monoclinic PrY3S6 (P2_1/m) | r²SCAN (remark: without LO-TO splitting) | ω_max(Γ) 347 cm⁻¹
orthorhombic SrAg2SnS4 (I222) | r²SCAN (remark: without LO-TO splitting) | ω_max(Γ) 353 cm⁻¹
monoclinic AuNb(PO4)2 (C2/m) | r²SCAN (remark: has imaginary modes; without LO-TO splitting) | ω_max(Γ) 1235 cm⁻¹
ZrSnF6 (Fm-3m) | r²SCAN (remark: has imaginary modes; without LO-TO splitting) | ω_max(Γ) 605 cm⁻¹
monoclinic Sr2NiTeO6 (P2_1/c) | r2SCAN+U (remark: without LO-TO splitting) | ω_max(Γ) 739 cm⁻¹ [experiment: Sr2NiTeO6 (C2/m): highest zone-centre phonon 762 cm⁻¹ (powder, Raman)]
monoclinic AgGe2As3 (Cc) | r²SCAN (remark: without LO-TO splitting) | ω_max(Γ) 275 cm⁻¹
eta-Mn3N2 (I4/mmm) | r²SCAN (remark: without LO-TO splitting) | ω_max(Γ) 640 cm⁻¹
orthorhombic Ca2InAlSe5 (Cmc2_1) | r2SCAN+rVV10 (remark: without LO-TO splitting) | ω_max(Γ) 433 cm⁻¹